compound  space group  system  method  remark  result  experimental value
rhombohedral ordered In0.6Ga0.4As0.2Sb0.8  R3m  -2.25% strain applied along the [0001] axis  DFT-HSE06  -  mean atomic volume 30.8 Å³ per atom  -
trigonal W2TiSiC4  P3m1  -  DFT-HSE06  -  lowest optical phonon frequency at Γ (imaginary shown as negative) 58.79 cm^-1  -
YTe2  P4/nmm  -  DFT-HSE06  -  mean atomic volume 28.8 Å³ per atom  -
orthorhombic KAs  Cmcm  -  PET-OMat-S (machine-learned potential)  -  mean atomic volume 32.4 Å³ per atom  KAs (P212121): volume = 31.13 Å³/atom (293 K, diffraction)
hexagonal HfCu2  P6/mmm  biaxially strained by +2.25% in the (0001) plane  DFT-HSE06  -  density of electronic states g(E) within roughly 0.2 eV on either side of the Fermi level 0.424 states/eV per atom; mean magnitude of the group velocity on the Fermi surface 5.354 10⁵ m/s; half-trace of the in-plane stress tensor (compression negative) 6.071 GPa  -
cubic LiScRhSb  F-43m  -  DFT-PBEsol  without LO-TO splitting  maximum zone-center phonon frequency (no LO-TO splitting) 379 cm^-1  -
Sc6AsP2S3  C2/m  -  DFT-HSE06  -  mean atomic volume 18.4 Å³ per atom  -
monoclinic IrRhPt10  C2/m  -  HISS  -  calculated band gap Eg 0.00 eV  -
trigonal W3RuN4  P3m1  -  PET-OMat-S (machine-learned potential)  -  bulk modulus B 264 GPa  -
orthorhombic AgAlSeS  I2_12_12_1  -  DFT-r2SCAN  -  formation energy -0.83 eV per atom  -
orthorhombic Ir2CuMg  Cmm2  -  SOGGA  -  mean atomic volume 14.1 Å³ per atom  -
monoclinic Y2ScIn3Se6  C2/m  -  DFT-PBEsol  doubtful: it relaxed to a cell whose proportions differ from the given one's by over 8%  longitudinal sound velocity vl (polycrystalline) 3.784 km s⁻¹; transverse elastic wave velocity in the polycrystal 2.177 km s⁻¹; θD from the mean sound velocity 242.5 K  -